DFT results

According to LAK, monoclinic Zr$_2$TaMo$_3$ in P2/m (remark: doubtful: it includes the strain energy of another functional's geometry) has an E$_f$ of 0.1 eV/atom. At the rev-vdW-DF2 level, orthorhombic Ga$_5$N$_2$As$_3$ in Imm2 (remark: doubtful: it includes the strain energy of another functional's geometry) shows an E$_f$ of -0.2 eV/atom. At the GAM level, tetragonal Hg$_3$ZnS$_4$ in I-42m shows an E$_f$ of -0.1 eV/atom. At the HSE06 level, trigonal NiAuAl$_2$ in P3m1 shows an E$_f$ of -0.1 eV/atom. At the PBEsol level, tetragonal Sc$_4$IrZn$_3$ in P4/mmm shows an E$_f$ of -0.6 eV/atom. At the PBEsol level, tetragonal TaW$_7$ in P4/mmm shows an E$_f$ of -0.1 eV/atom. At the PET-OMat-S (machine-learned potential) level, tetragonal rubidium hexabromotitanate(IV) in I4/m shows an E$_f$ of -1.6 eV/atom. Experiment gives Rb2TiBr6 (Fm-3m) a formation enthalpy of -1517 kJ/mol, or -1.747 eV/atom. At the PBEsol level, trigonal CuAu in P-3m1 shows an E$_f$ of 0.1 eV/atom. Experiment gives CuAu (P4/mmm) a formation enthalpy of -18 kJ/mol (320 K). According to PBEsol, RbKAgTiOF5 in Imm2 has an E$_f$ of -2.7 eV/atom. At the PBEsol level, rhombohedral Sc$_2$Cu$_2$C in R-3m shows an E$_f$ of -0.2 eV/atom. At the MACE-MPA-0 (machine-learned potential) level, trigonal MgYZnGe$_2$ in P3m1 shows an E$_f$ of -0.4 eV/atom. At the LDA level, orthorhombic CsRbAu$_2$F$_8$ in Imm2 (remark: doubtful: it includes the strain energy of another functional's geometry) shows an E$_f$ of -1.9 eV/atom. According to r²SCAN+D3(BJ), monoclinic Hf$_3$S$_2$Se$_3$Te in Cm has an E$_f$ of -1.4 eV/atom. According to PET-MAD-S 1.6 (machine-learned potential), Cs2SrSn2SeS3 in Cm has an E$_f$ of -1.3 eV/atom. At the PET-OMat-S (machine-learned potential) level, tetragonal AuCuInGaTe$_4$ in I-4 shows an E$_f$ of -0.3 eV/atom. At the r2SCAN level, trigonal Sc$_3$Sb$_2$Te in P-3m1 shows an E$_f$ of -1.2 eV/atom. According to r²SCAN+SOC, tetragonal LaMo$_2$Si$_2$C in P4/mmm has an E$_f$ of -0.5 eV/atom. At the LDA level, trigonal Ca$_3$Zn$_5$S$_5$Se$_3$ in P3m1 shows an E$_f$ of -1.1 eV/atom. According to vdW-DF-cx, hexagonal Mg$_3$Ir$_2$RhSn$_3$ in P-62m has an E$_f$ of -0.4 eV/atom. According to optPBE-vdW, Sr2MnPbTe4 in P2/m has an E$_f$ of -1.0 eV/atom. According to LDA, cubic K$_2$CdF$_6$ in Fm-3m has an E$_f$ of -2.2 eV/atom. According to HSE06, tetragonal Fr$_2$K$_2$OBr$_2$ in I4/mmm has an E$_f$ of -1.5 eV/atom. At the HSE06 level, cubic TaRhCo$_4$ in F-43m shows an E$_f$ of -0.2 eV/atom. At the LDA level, tetragonal KRbH$_2$I$_4$ in I422 shows an E$_f$ of -1.1 eV/atom.